Calculated properties

Crystal, Symmetry, System, observed, Method, Remark, Cell volume per atom [A^3/atom]
cubic Cd3HgTe4, Pm-3m, -, -, LDA, -, 26.3
orthorhombic GeSc2S4, Cccm, -, -, PBEsol, doubtful: it relaxed to a cell whose proportions differ from the given one's by over 8%, 20.0
orthorhombic MoNiAg2Al6, Amm2, at 6 gigapascals, -, HSE06, -, 14.4
orthorhombic IrNi5, Cmmm, -, -, PBEsol, -, 11.1
Nb2Pd, Fmmm, -, -, rVV10, -, 17.4
Zr2V2PtSe10, P3m1, -, -, rev-vdW-DF2, -, 22.3
IrRh6In, P4/mmm, -, -, PBEsol, -, 14.2
cubic VAl12, Im-3, -, -, PBEsol, -, 16.4
LaNi2Al2, P4/nmm, -, -, r2SCAN, -, 17.6
trigonal Mo3VSe3Te5, P3m1, at 6 gigapascals, -, rev-vdW-DF2, -, 21.1
trigonal In5AlP5Sb, P3m1, -, -, r2SCAN, -, 26.2
orthorhombic FePd3, Pmmn, parallel magnetic moments, -, PBEsol, -, 14.0
tetragonal Ni2AuCuIn8, P422, -, -, PBEsol, -, 19.1
cubic Mn3Si, Fm-3m, -, volume = 11.71 Å³/atom (diffraction), PBEsol, doubtful, 10.8
trigonal Ni2CoCuIn2, P3m1, -, -, SevenNet-l3i5 (machine-learned potential), -, 14.1
rhombohedral PbGe4, R-3m, -, -, PET-OMAD-S (machine-learned potential), -, 25.6
cubic InN, F-43m, at 15 gigapascals, InN (P63mc) at ambient pressure: volume = 15.39 Å³/atom (diffraction), MACE-MPA-0 (machine-learned potential), -, 14.6
Cs2CdAsH, P21/m, -, -, r2SCAN, -, 34.9
trigonal Na2IrF6, P-31m, at 5 gigapascals, -, PBEsol, -, 12.3
tetragonal YCu2AlGa, I4mm, at 10 gigapascals, -, SevenNet-l3i5 (machine-learned potential), -, 15.8
monoclinic NiTi2Te4, C2/m, -, -, r2SCAN+rVV10, -, 22.6
trigonal CuZnO2, P3m1, -, -, r2SCAN, -, 11.6
tetragonal Ag5PO4Te, P4/nmm, -, -, r2SCAN, -, 16.4
tetragonal Zn2SnO4, I-42d, at 2.5 gigapascals, -, PBEsol, -, 11.5
tetragonal HfZnGa2, P4/mmm, -, -, HSE06, -, 16.4
Ti2PtCuAl2, P-6m2, -, -, r2SCAN, -, 14.9
rhombohedral C4H6N4O4, R-3, at 4 gigapascals, "C4H6N4O4 (R-3) at ambient pressure: volume = 9.41 Å³/atom (293 K, diffraction)", SCAN+rVV10, -, 7.7
monoclinic SnGe3O8, C2/m, -1% [100] uniaxial strain, -, PBEsol, -, 10.1
monoclinic In3Al2As2Sb3, Cm, -, -, HSE06, -, 29.9
tetragonal Ga5H9, I4mm, at 0.5 gigapascals, -, HSE06+D3, -, 16.0
tetragonal LaMnGe, P4/nmm, +2% [001] uniaxial strain, -, PET-OMat-S (machine-learned potential), -, 22.1
orthorhombic La2Cu2AlGa5, Amm2, -, -, PET-OMat-S (machine-learned potential), -, 19.5